Simulation summary

formula  space group  case  theory  remark  result  lab value
trigonal I6NaRbTe  P312, no. 149  -  DFT-r2SCAN  doubtful: two programs disagree under PBEsol  c-axis length 7.893 Å  -
PtAu4  I4/m  -1.5% biaxial strain in the (100) plane  DFT-r2SCAN  -  c-axis length 4.044 Å; ρ_calc 19.30 g/cm³; avg. NN distance rNN 2.840 Å; minimum first-shell coordination distance d_min of Pt 2.845 Å; longest center-to-vertex distance in the Pt coordination polyhedron 2.914 Å; strain component in the direction normal to (100) 2.461 %  -
rhombohedral Al3InPSb3  R3m, no. 160  -1% strain applied along the [11-20] axis  DFT-HSE06  -  c-axis length 42.25 Å; ρ_calc 4.356 g/cm³; avg. NN distance rNN 2.571 Å; minimum first-shell coordination distance d_min of P 2.365 Å; longest center-to-vertex distance in the P coordination polyhedron 2.614 Å; average Poisson strain 0.247 %  -
rhombohedral Ba2BiO6Ta  -  -2% (10-10) biaxial strain  DFT-r2SCAN  -  c-axis length 14.42 Å; ρ_calc 8.177 g/cm³; avg. NN distance rNN 2.168 Å; minimum first-shell coordination distance d_min of O 1.984 Å; longest center-to-vertex distance in the O coordination polyhedron 1.996 Å; strain component in the direction normal to (10-10) 1.937 %  -
tetragonal Cu3Zr2  P4/nmm, no. 129  -  DFT-r2SCAN  doubtful: two programs disagree under PBEsol  c-axis length 14.88 Å  -
triclinic In2P2S2SeTe5  P1, no. 1  -0.5% strain applied along the [010] axis  DFT-r2SCAN  doubtful: two programs disagree under PBEsol  c-axis length 8.793 Å  -
In5GaS8  I-4  -1% uniaxial strain along [110]  DFT-r2SCAN  -  c-axis length 7.914 Å; ρ_calc 4.585 g/cm³; avg. NN distance rNN 2.465 Å; minimum first-shell coordination distance d_min of Ga 2.323 Å; longest center-to-vertex distance in the Ga coordination polyhedron 2.324 Å; average Poisson strain 0.292 %  -
corundum-type divanadium trioxide  R-3c, no. 167  -1.2% (10-10) biaxial strain  DFT-r2SCAN  -  c-axis length 13.85 Å; ρ_calc 5.005 g/cm³; avg. NN distance rNN 1.951 Å; minimum first-shell coordination distance d_min of V 1.948 Å; longest center-to-vertex distance in the V coordination polyhedron 2.072 Å; strain component in the direction normal to (10-10) 1.864 %  unstrained V2O3 (corundum, R-3c): a = 4.952, c = 14.005 Å (298 K); unstrained V2O3 (rhombohedral, R-3c): density = 4.843 g/cm³ (298 K)
trigonal Hf2PTi2  P-3m1, no. 164  -  DFT-r2SCAN  doubtful  c-axis length 10.00 Å  -
NbAuAl2  P4/mmm  -1% biaxial strain in the (100) plane  DFT-r2SCAN  -  c-axis length 3.720 Å; ρ_calc 8.966 g/cm³; avg. NN distance rNN 2.767 Å; minimum first-shell coordination distance d_min of Al 2.767 Å; longest center-to-vertex distance in the Al coordination polyhedron 2.926 Å; strain component in the direction normal to (100) 0.925 %  -
tetragonal FeNb2PtSn2  I-42d, no. 122  +3% (100) biaxial strain  DFT-HSE06  -  c-axis length 12.42 Å; ρ_calc 9.680 g/cm³; avg. NN distance rNN 2.619 Å; minimum first-shell coordination distance d_min of Sn 2.623 Å; longest center-to-vertex distance in the Sn coordination polyhedron 3.338 Å; strain component in the direction normal to (100) -2.285 %  -
tetragonal LaPt2TiZn  I-4m2, no. 119  +0.75% (100) biaxial strain  DFT-r2SCAN  -  c-axis length 12.07 Å; ρ_calc 10.74 g/cm³; avg. NN distance rNN 2.713 Å; minimum first-shell coordination distance d_min of La 3.181 Å; longest center-to-vertex distance in the La coordination polyhedron 3.192 Å; strain component in the direction normal to (100) -1.311 %  -
chalcopyrite MgSiP2  I-42d  +3% uniaxial strain along [100]  DFT-r2SCAN  -  c-axis length 9.961 Å; ρ_calc 2.269 g/cm³; avg. NN distance rNN 2.328 Å; minimum first-shell coordination distance d_min of Si 2.249 Å; longest center-to-vertex distance in the Si coordination polyhedron 2.258 Å; average Poisson strain -1.120 %  unstrained MgSiP2 (chalcopyrite, I-42d): c = 10.114 Å (298 K), density = 2.29 g/cm³ (from lattice constants)
tetragonal GaNSr  P4/nmm, no. 129  -1% strain applied along the [100] axis  DFT-r2SCAN  -  c-axis length 7.751 Å; ρ_calc 5.103 g/cm³; avg. NN distance rNN 2.101 Å; minimum first-shell coordination distance d_min of N 1.840 Å; longest center-to-vertex distance in the N coordination polyhedron 1.840 Å; average Poisson strain 0.213 %  -
N3SO2F  Cc  at 0.5 GPa  r2SCAN+D3(BJ)  -  c-axis length 4.888 Å; ρ_calc 2.214 g/cm³; avg. NN distance rNN 1.327 Å; minimum first-shell coordination distance d_min of O 1.414 Å; longest center-to-vertex distance in the O coordination polyhedron 1.418 Å  N3SO2F (Cc): a = 7.002, b = 13.512, c = 5.017 Å (150 K, X-ray diffraction, on the paper's own axes)
hcp Au  P63/mmc  -0.5% uniaxial strain along [11-20]  DFT-r2SCAN  doubtful: the k-mesh, or the interpolation on it, may be too coarse  c-axis length 4.879 Å; average Poisson strain 0.178 %  unstrained Au (P63/mmc): a = 2.9, c = 4.88 Å (diffraction)